{"compound": "magnesium iridium sulfide MgIr₂S₄", "space_group": "Fd3̄m, cubic", "method": "DFT (r2SCAN)", "energy of formation [eV per atom]": -0.81}
{"compound": "HgZn₂AsI₃", "space_group": "Pmm2, orthorhombic", "method": "r2SCAN+rVV10", "shear modulus [GPa]": 11, "Young's modulus [GPa]": 28}
{"compound": "lithium vanadium oxide Li₂VO₃", "space_group": "C2/m, monoclinic", "method": "r2SCAN+U", "energy of formation [eV per atom]": -2.46}
{"compound": "ScTiN2", "space_group": "R-3m", "system": "double counting: following, bands: r2scan, kelvin: 600, wavelength: 633", "method": "r2SCAN+DMFT at 600 K with no U on the anions, paramagnetic, from the conductivity under 0.5 eV", "plasma energy of the conductivity under 0.5 eV by DMFT [eV]": 5.57}
{"compound": "calcium aluminum nitride CaAlN", "space_group": "P4/nmm, tetragonal", "method": "DFT (r2SCAN)", "bulk modulus [GPa]": 88}
{"compound": "strontium tantalum oxide Sr₃Ta₂O₈", "space_group": "C2/c, monoclinic", "method": "DFT (r2SCAN)", "lattice thermal conductivity in its best direction at 300 K by the Boltzmann equation in r2SCAN [W/(m K)]": 4.46}
{"compound": "NbSe₂I₂", "space_group": "C2/m, monoclinic", "system": "(021)-oriented surface", "method": "r2SCAN+rVV10", "surface energy [J/m²]": 0.26}
{"compound": "neodymium zinc germanide Nd₂Zn₆Ge₃", "space_group": "P6̄2m, hexagonal", "method": "r2SCAN with the coupling to phonons", "Sommerfeld coefficient γ in r2SCAN [mJ/(mol K²)]": 4.27}
{"compound": "calcium tin telluride CaSn₄Te₅", "space_group": "I4/mmm, tetragonal", "system": "(112)-oriented surface", "method": "r2SCAN+rVV10", "remark": "perhaps lowered by a distortion", "surface energy [J/m²]": 0.37}
{"compound": "SrThOs4Si4", "space_group": "P4/mmm", "method": "DFT (r2SCAN)", "density [g/cm³]": 10.96, "energy above competing phases [meV/atom]": 27, "cohesive energy [eV/atom]": 6.53, "states at Fermi level [per eV per atom]": 0.38}
{"compound": "lithium tantalum oxide Li₅Ta₃O₁₀", "space_group": "P1̄, triclinic", "method": "DFT (r2SCAN)", "bulk modulus [GPa]": 94}
{"compound": "Fe₃Rh₂Ir₃ intermetallic", "space_group": "P4/mmm, tetragonal", "method": "DFT (r2SCAN)", "volume [Å³ per atom]": 13.3}
{"compound": "Y4CoN5", "space_group": "Immm", "method": "DFT (r2SCAN)", "energy of formation [eV per atom]": -1.54}
{"compound": "yttrium zirconium titanium nitride YZrTiN₃", "space_group": "P3m1, trigonal", "method": "DFT (PBEsol)", "energy of formation [eV per atom]": -1.85}
{"compound": "Na4HgP2", "space_group": "R-3m", "method": "HSE06+D3", "volume [Å³ per atom]": 24.4, "experiment": "volume = 26.32 Å³/atom (diffraction)"}
{"compound": "MgGaAlSiN4", "space_group": "I-4", "system": "(100) surface", "method": "DFT (r2SCAN)", "surface energy [J/m²]": 3.39}